Calculated properties

With DFT-r2SCAN, we obtain for L10 FePt [P4/mmm] (-1.6% biaxial strain in the (001) plane) a net magnetic moment of 1.73 μB/atom. When unstrained FePt (P4/mmm) is measured, the net moment is 1.7 μB/atom.
With PW91, we obtain for VCo6Ge3Si3 [P6mm] a net magnetic moment of 0.05 μB/atom.
Calculations on Ba2CeMoSe6 [P4/mmm] with LAK (remark: doubtful) yield a net magnetic moment of 0.22 μB/atom.
With DFT-r2SCAN, we obtain for K2LaV2O7 [P21/m] a net magnetic moment of 0.08 μB/atom.